Simulation summary

Q: What does LDA give for PI$_{3}$ (P6$_{3}$)?
A: The calculated direct band gap is 1.604 eV.

Q: What does SCAN give for Sn$_{2}$ZrTiO$_{6}$ (R3m)?
A: The calculated band gap E$_{g}$ is 2.42 eV.

As measured, CsAu (CsCl type, Pm-3m) at ambient pressure has a density of 7.065 g/cm³. As measured, CsAu (Pm-3m) at ambient pressure has a = 4.262 Å (diffraction).
Task: estimate the r2SCAN result for CsCl-type CsAu (Pm-3m) (at 6 GPa).
Answer: lattice parameter a 3.959 Å, calculated density 8.825 g/cc, average nearest-neighbor distance 3.429 Å, distance from cesium to the closest atom in its first coordination shell 3.429 Å, distance from Cs to its farthest first-shell neighbor 3.429 Å and ΔV/V$_{0}$ -20.89 %

Q: What does LDA give for Ba3Hf2SnO9 (Cmmm) (at 10 GPa) (remark: doubtful)?
A: The reciprocal of the direction-averaged inverse hole effective mass is 1.078 m_e.

Q: What does PBEsol give for In5GaAs6 (P-4m2) (at 1.5 GPa)?
A: The min. optical phonon freq. at Γ (imag. as negative) is 39.90 cm-1.

Experimentally, unstrained GeF2 (P212121) has a volume of 16.73 Å³/atom (diffraction).
Task: estimate the PBE+D3(BJ) result for GeF2 (Pnma) (+0.75% biaxial strain in the (001) plane).
Answer: volume per atom 16.6 Å³ per atom

Q: What does PET-OMAD-S (machine-learned potential) give for Ga$_{5}$NP$_{2}$As$_{2}$ (R3m)?
A: The formation energy per atom is -0.23 eV atom⁻¹.

Task: estimate the MACE-MPA-0 (machine-learned potential) result for AlBN$_{2}$ (P$\bar{4}$m2) (+1% biaxial strain parallel to (110)).
Answer: volume per atom 8.2 Å³ per atom

Q: What does SevenNet-l3i5 (machine-learned potential) give for KMg2Se2 (I4/mmm) (at 1.5 GPa)?
A: The volume per atom is 27.6 Å³ per atom.

In experiments on Cs2S3 (Cmc21), a = 7.712, b = 10.939, c = 8.111 Å (diffraction, on the paper's own axes). In experiments on unstrained Cs2S3 (Cmc21), the density is 3.47 g/cm³.
Task: estimate the PBEsol result for Cs2S3 (Cmc21) (-2% biaxial strain in the (010) plane).
Answer: lattice parameter a 7.412 Å, lattice constant b 11.20 Å, c lattice constant 7.776 Å, calculated density 3.726 g/cc, average nearest-neighbor distance 2.606 Å and distance from sulfur to the closest atom in its first coordination shell 2.090 Å

Task: estimate the PBEsol result for a sheet of CdSn3O4 (+2% uniaxial strain in its plane, at right angles to a shortest lattice vector, other dimensions held).
Answer: energy difference ΔE with respect to the unstrained lattice 2.631 meV per atom and uniaxial membrane stress (negative in compression) 1.219 N/m

Task: estimate the LDA result for AsRuO$_{3}$ (R3m).
Answer: density of states within about 0.2 eV of the Fermi energy 0.608 states/eV per atom

Task: estimate the PBEsol result for MgBi (P-6m2) (+2% biaxial strain in the (0001) plane, other dimensions held).
Answer: min. optical phonon freq. at Γ (imag. as negative) 105.7 cm-1

Q: What does r2SCAN give for Sn2WSiO8 (R3m) (at 1 GPa)?
A: The ΔV/V$_{0}$ is -1.467 %.

Task: estimate the PBE result for FeTaS4 (Cmmm) (-0.5% biaxial strain in the (001) plane).
Answer: calculated band gap E$_{g}$ 0.00 eV

Q: What does PBEsol give for rhombohedral LaOF (R$\bar{3}$m)?
A: The min. optical phonon freq. at Γ (imag. as negative) is 101.9 cm-1, the average high-frequency dielectric constant is 3.666, the n$_{∞}$ (orientational average) is 1.915 and the n$_{e}$ − n$_{o}$ is -0.082.